{"compound": "Nd3Ga3Ge2O10S3", "space_group": "P-62c, #190", "method": "vdW-DF3-opt2", "ΔE_f [eV/atom]": -2.27}
{"compound": "AuTeI", "space_group": "P21/c", "method": "BEEF-vdW", "volume [A^3/atom]": 37.5, "experiment": "volume = 32.36 Å³/atom (diffraction)"}
{"compound": "Lu5Ge3", "space_group": "P63/mcm, #193", "method": "PET-OMat (a learned potential that was trained on PBE), at its own relaxed structure and not DFT's", "volume [A^3/atom]": 23.2}
{"compound": "cubic strontium titanate", "space_group": "Pm-3m, #221", "method": "optB88-vdW", "remark": "without LO-TO splitting", "highest phonon wavenumber at q = 0 (without LO–TO splitting) [cm^-1]": 527, "experiment": "highest zone-centre phonon = 546 cm⁻¹ (cubic perovskite, earlier experimental reports)"}
{"compound": "geikielite (magnesium titanate)", "method": "rVV10", "bulk modulus K [GPa]": 164, "experiment": "bulk modulus = 161 GPa (single crystal, high-pressure single-crystal X-ray diffraction)"}
{"compound": "A15 Mo3Si", "space_group": "Pm-3n", "method": "LAK", "bulk modulus K [GPa]": 246}
{"compound": "AlB2-type CrB2", "space_group": "P6/mmm", "method": "vdW-DF-cx", "volume [A^3/atom]": 7.6, "experiment": "volume = 7.82 Å³/atom (diffraction)"}
{"compound": "Th2S3", "space_group": "Pnma", "method": "optB86b-vdW", "ΔE_f [eV/atom]": -2.08, "experiment": "formation enthalpy = -262 kcal/mol (298 K)"}
{"compound": "YbB6", "space_group": "Pm-3m", "method": "PBE0", "volume [A^3/atom]": 10.1}
{"compound": "Eu2W3O12", "space_group": "C2/c", "method": "B3LYP", "magnetization M [Bohr magnetons per atom]": 0.71}
{"compound": "Ca5(BO3)3F", "space_group": "Cm, #8", "method": "vdW-DF-cx", "lattice parameter a [Å]": 8.116, "unit cell dimension b [Å]": 16.042, "lattice parameter c [Å]": 3.520, "lattice angle β [degrees]": 100.61, "experiment": "a = 8.129, b = 16.051, c = 3.539 Å (diffraction structure determination, on the paper's own axes)"}
{"compound": "monoclinic WO3", "space_group": "P21/c", "method": "RPBE", "ΔE_f [eV/atom]": -2.04, "experiment": "formation enthalpy = -842.9 kJ/mol"}
{"compound": "orthorhombic iron ditelluride", "method": "revPBE+D3", "lattice parameter a [Å]": 5.153, "unit cell dimension b [Å]": 6.154, "lattice parameter c [Å]": 3.822, "experiment": "a = 5.29, b = 6.27, c = 3.86 Å (on the paper's own axes)"}
{"compound": "γ-Ni31Si12", "method": "BLYP", "second-order elastic constant C33 [GPa]": 222, "second-order elastic constant C44 [GPa]": 46.7, "second-order elastic constant C66 [GPa]": 48.0}
{"compound": "D8m pentavanadium trisilicide", "method": "r2SCANh", "lattice parameter a [Å]": 9.314, "lattice parameter c [Å]": 4.681, "experiment": "a = 9.43 Å (W5Si3 type)"}
{"compound": "chalcopyrite copper aluminum disulfide", "space_group": "I-42d, #122", "method": "DFT-PBE", "lattice parameter a [Å]": 5.334, "lattice parameter c [Å]": 10.558, "experiment": "a = 5.323, c = 10.44 Å (chalcopyrite, 298 K)"}
{"compound": "Ba2In2Se5", "space_group": "Pbca, #61", "method": "DFT-r2SCAN", "cohesive energy per atom [eV/atom]": 3.91}
{"compound": "europium(III) fluoride (EuF3)", "space_group": "Pnma, #62", "method": "BEEF-vdW", "lattice parameter a [Å]": 6.468, "unit cell dimension b [Å]": 7.138, "lattice parameter c [Å]": 5.002, "experiment": "a = 6.616, b = 7.013, c = 4.392 Å (diffraction, on the paper's own axes)"}
{"compound": "MAX-phase Ti2GeC", "method": "revTPSS", "ΔE_f [eV/atom]": -0.94}
{"compound": "Ba2YTaO6", "space_group": "Fm-3m", "method": "r2SCAN+D4", "ΔE_f [eV/atom]": -3.52}
{"compound": "CuSO4", "space_group": "Pnma", "method": "B3LYP", "lattice parameter a [Å]": 8.442, "unit cell dimension b [Å]": 6.834, "lattice parameter c [Å]": 4.990, "experiment": "a = 8.39, b = 6.69, c = 4.83 Å (diffraction, on the paper's own axes)"}
{"compound": "diopside (calcium magnesium metasilicate)", "method": "rVV10", "bulk modulus K [GPa]": 111, "experiment": "bulk modulus = 114 GPa (diopside, 298 K, isothermal)"}
{"compound": "pyrite-type manganese diselenide", "method": "revPBE+D3", "remark": "D3 may have made this false", "spin moment per Mn atom [μB]": 2.86, "experiment": "ordered moment = 5 μB (pyrite, for Mn)"}
{"compound": "Ni3Sn-type Sc3In", "method": "r2SCANh", "volume [A^3/atom]": 23.1, "experiment": "volume = 23.13 Å³/atom (diffraction)"}